Computed values

Q: What does PBEsol+D3(BJ) give for RbAgSiCl6 (P312, #149)?
A: The mean atomic volume is 27.0 Å^3/atom.

Q: What does DFT-r2SCAN give for Ti4CoO8 (C2/m, #12)?
A: The mean atomic volume is 11.1 Å^3/atom.

Task: estimate the HSE06+D3(BJ) result for C2As2F12N2Te4 (P21/c, #14) (2 GPa).
Answer: mean atomic volume 16.7 Å^3/atom

Q: What does DFT-r2SCAN give for Ta5VCr2 (I4/mmm, #139) (+1.5% equibiaxial strain in (110))?
A: The mean atomic volume is 16.0 Å^3/atom.

Q: What does HSE06+D3 give for O (P42/mnm) (at 6 GPa)?
A: The mean atomic volume is 12.7 Å^3/atom.

Q: What does DFT-r2SCAN give for Sr4BiSbBr2 (P21/m)?
A: The mean atomic volume is 37.6 Å^3/atom.

Q: What does PET-OMAD-S (machine-learned potential) give for Nb4W5 (I4/mmm, #139) (+3.6% uniaxial deformation along [110])?
A: The mean atomic volume is 16.6 Å^3/atom.

Task: estimate the PET-OMat-S (machine-learned potential) result for Mg2Pd5Ag3Au2 (Cm) (at 5 GPa).
Answer: mean atomic volume 15.9 Å^3/atom

Task: estimate the DFT-r2SCAN result for Ag8Zr (I4/mmm, #139).
Answer: mean atomic volume 17.9 Å^3/atom

Task: estimate the DFT-PBEsol result for Cd2SnGeP4 (C2).
Answer: mean atomic volume 23.6 Å^3/atom

Task: estimate the DFT-PBEsol result for KPb3 (R-3m, #166).
Answer: mean atomic volume 31.8 Å^3/atom

Task: estimate the DFT-PBEsol result for SrMnSn3 (Pm-3m, #221) (remark: not the ground state).
Answer: mean atomic volume 26.0 Å^3/atom

Task: estimate the vdW-DF2 result for CuScS2 (P-4m2, #115).
Answer: mean atomic volume 23.1 Å^3/atom
Experimentally, CuScS2 (P3m1) has a volume of 18.40 Å³/atom (diffraction).

Task: estimate the CHGNet 0.3.0 (machine-learned potential) result for BaIrPb (P4/nmm, #129) (4 GPa).
Answer: mean atomic volume 28.0 Å^3/atom

Q: What does DFT-PBEsol give for hexagonal tungsten carbide (P-6m2, #187) (-1.2% uniaxial deformation along [1-100])?
A: The mean atomic volume is 10.2 Å^3/atom.
When unstrained WC (P-6m2) is measured, the volume is 10.32 Å³/atom (diffraction).

Q: What does MACE-MPA-0 (machine-learned potential) give for CoAl2Si2 (C2/m, #12)?
A: The mean atomic volume is 14.0 Å^3/atom.

Task: estimate the HSE06+D3 result for CCl2F2 (dichlorodifluoromethane) (Fdd2, #43) (1 GPa).
Answer: mean atomic volume 18.5 Å^3/atom

Task: estimate the DFT-r2SCAN result for cristobalite-type germanium dioxide (P41212, #92) (-2.4% uniaxial deformation along [110]).
Answer: mean atomic volume 14.5 Å^3/atom
Experimentally, unstrained GeO2 (P42/mnm) has a volume of 9.26 Å³/atom (diffraction).

Task: estimate the DFT-r2SCAN result for La2AsTe (P63/mmc).
Answer: mean atomic volume 32.3 Å^3/atom

Q: What does DFT-PBEsol give for Y4RuNi3 (I4/mmm, #139) (+1.5% equibiaxial strain in (001))?
A: The mean atomic volume is 19.0 Å^3/atom.

Task: estimate the CHGNet 0.3.0 (machine-learned potential) result for ZrPtAl (P-62m, #189) (-1% uniaxial deformation along [1-100]).
Answer: mean atomic volume 18.0 Å^3/atom

Task: estimate the DFT-r2SCAN result for TiNbRh6In4 (Pmmm, #47).
Answer: mean atomic volume 16.2 Å^3/atom

Q: What does DFT-PBEsol give for Ta6Mo (I4/mmm, #139) (6 GPa)?
A: The mean atomic volume is 16.8 Å^3/atom.

Q: What does DFT (LDA) give for alpha-NbO2 (I41/a)?
A: The mean atomic volume is 11.7 Å^3/atom.
Measurements on it find a volume of 11.59 Å³/atom (diffraction).

Q: What does PET-OMAD-S (machine-learned potential) give for AgCuZnSnTe4 (Aem2, #39)?
A: The mean atomic volume is 29.7 Å^3/atom.

Task: estimate the DFT-PBEsol result for Nb4Co3Ni3Cu2 (Pm).
Answer: mean atomic volume 12.6 Å^3/atom

Task: estimate the DFT-r2SCAN result for CaI2 (calcium iodide) (Pnma, #62).
Answer: mean atomic volume 42.4 Å^3/atom

Q: What does DFT-PBEsol give for Mg3ZnPb2S4Se2 (P1, #1) (-0.75% equibiaxial strain in (001))?
A: The mean atomic volume is 25.8 Å^3/atom.

Q: What does DFT-PBEsol give for Nb2RuCo3 (R-3m) (-1.5% biaxial strain in the (0001) plane)?
A: The mean atomic volume is 12.8 Å^3/atom.

Q: What does PET-MAD-S 1.6 (machine-learned potential) give for CaZrN2 (I41/amd)?
A: The mean atomic volume is 13.2 Å^3/atom.

Task: estimate the SevenNet-l3i5+D3(BJ) (machine-learned potential) result for BNH5F (Cmc21, #36).
Answer: mean atomic volume 7.9 Å^3/atom

Task: estimate the DFT-HSE06 result for BaSr2Bi2O6 (I4/mmm).
Answer: mean atomic volume 18.3 Å^3/atom